DFT results

PBEsol+DMFT run on Mn4Pd5 in I4/mmm, at the lattice parameters of Mn4Co5 finished: largest lasting moment of a d shell in the paramagnet = 0.926 μB, largest instantaneous moment of a d shell = 2.204 μB, mass enhancement of the quasiparticles = 1.921
HSE06 run on HfO2 in Pmn21, strained +2.25% in shear between [100] and [010] finished: computed band gap = 5.5 eV; vs lab value: unstrained HfO2 (phase not stated): band gap = 5.8 eV (approximate)
PBEsol run on SrNa2SiTe4 in I222 finished: lowest optical phonon at the zone centre (negative if imaginary) = -27.16 cm⁻¹
rSCAN run on Ba3SrGe2O6 in P-3m1, (10-10) biaxial strain, ε = +2% finished: computed band gap = 2.4 eV
vdW-DF2 run on La3AuO6 in P2/m (remark: doubtful) finished: hole mass (harmonic mean over directions) = 1.915 m_e
HSE06 run on ZrNbPd12Sb2 in I4/mmm, +1.6% uniaxial strain along [100] finished: density of states within about 0.4 eV of the Fermi level = 0.358 states/eV per atom
HSE06 run on WPtGe in Pnma, on the lattice of TiPtGe finished: computed band gap = 0.0 eV
r2SCAN run on MnP-type VS, ε_biax = -2.4% in the (010) plane, all other strains zero finished: density of states within about 0.2 eV of the Fermi level = 0.824 states/eV per atom, energy relative to the unstrained cell = 20.70 meV/atom, mean in-plane stress, positive in tension = -10.69 GPa
BLYP run on TaCo2Al in Fm-3m, (001) biaxial strain, ε = -1% finished: density of states within about 0.2 eV of the Fermi level = 0.418 states/eV per atom, mean Fermi velocity = 2.922 10⁵ m/s, spin polarisation near the Fermi level = 18.26 %, largest spin moment on one atom = 0.979 μB; vs lab value: unstrained TaCo2Al (Fm-3m): ordered moment = 0.75 μB (for Co)
PBEsol run on NbZn2Tl in P4/mmm finished: formation energy = 0.1 eV per atom
SevenNet-l3i5 (machine-learned potential) run on Pb2ZnSnTe4 in P2/m finished: lowest optical phonon at the zone centre (negative if imaginary) = -46.63 cm⁻¹
PBEsol run on CoPtNi2Si5 in Imm2, (001) biaxial strain, ε = +4.5% finished: density of states within about 0.2 eV of the Fermi level = 0.427 states/eV per atom, energy relative to the unstrained cell = 27.66 meV/atom, mean in-plane stress, positive in tension = 7.498 GPa
PBEsol run on GdY2Ag3In3 in Amm2, ε_biax = +1% in the (001) plane, all other strains zero finished: magnetic moment = 0.8 μB per atom
HSE06 run on Ag2SiSe3 in Cc, at the lattice parameters of Ag2SiS3 finished: computed band gap = 2.3 eV
HSE06 run on ScYSe3 in P21/m finished: bulk modulus = 36 GPa
r2SCAN run on Mo2ZnC in R-3m finished: formation energy = 0.0 eV per atom
PBEsol0+SOC run on Ge2H6Cl5SeTa in Cmc21 finished: computed band gap = 4.1 eV
mBEEF run on NiHf in Pm-3m, at the lattice parameters of NiTi finished: density of states within about 0.2 eV of the Fermi level = 0.737 states/eV per atom, mean Fermi velocity = 5.833 10⁵ m/s, largest spin moment on one atom = 0.000 μB
vdW-DF2 run on Rb2SiH6 in Fm-3m, (111) biaxial strain, ε = -2% finished: hole mass (harmonic mean over directions) = 1.462 m_e
SG4 run on Pb2Zn2S3Te in Amm2 finished: formation energy = -0.3 eV per atom
PET-MAD-S 1.6 (machine-learned potential) run on BaPbBi2 in Cmcm finished: shear modulus (Hill average) = 8.09 GPa, Young's modulus (Hill average) = 22.37 GPa, Poisson's ratio (Hill average) = 0.382, longitudinal speed of sound in a polycrystal = 2.227 km/s, transverse speed of sound in a polycrystal = 0.973 km/s, elastic Debye temperature = 98.15 K
MACE-MPA-0 (machine-learned potential) run on BeZnSeTe in Pmm2, (010) biaxial strain, ε = -1% finished: volume = 23 Å³ per atom
r2SCAN run on In2GeS in Pmn21 finished: energy relative to the I-42d order = 40.67 meV/atom
r2SCAN run on IrNi3Ge2Si2 in Pm finished: computed band gap = 0.0 eV
rMS-RPBEl run on Ni7Ga in I4/mmm finished: magnetic moment = 0.4 μB per atom
HISS run on K3Ag3SbAs in R3m, at a pressure of 3 GPa finished: onset of strong absorption (10 per μm) = 2.321 eV, reflectance at 589 nm = 31.12 %, refractive index at 589 nm = 3.484, extinction coefficient at 589 nm = 0.353, refractive index at 193 nm = 1.201, extinction coefficient at 193 nm = 1.578
PBEsol run on Ge3Si3N8 in C2, at the lattice parameters of Sn3Si3N8 finished: computed band gap = 1.2 eV
HSE06+D3(BJ) run on zinc-blende HgS finished: volume = 25 Å³ per atom; vs lab value: volume = 25.05 Å³/atom (diffraction)
HSE06 run on delafossite CuAlO2 in R-3m finished: volume = 10 Å³ per atom; vs lab value: volume = 10.04 Å³/atom (diffraction)
PBEsol run on Mg2CdZnO4 in Pm, +1.6% uniaxial strain along [100] finished: longest distance from Mg to its first shell of neighbours = 2.025 Å, mean transverse strain = -0.542 %
PBEsol run on NbIr2Co in Amm2 (remark: without LO-TO splitting) finished: highest zone-center phonon = 246 cm⁻¹
r2SCAN run on TaNbN2 in Pm, Pm order with 42% unlike pairs finished: density = 10.95 g/cm³, mean distance to the nearest neighbour = 2.080 Å, lattice constant a = 9.035 Å, lattice constant b = 2.913 Å, lattice constant c = 10.44 Å, β of the conventional cell = 90.01 °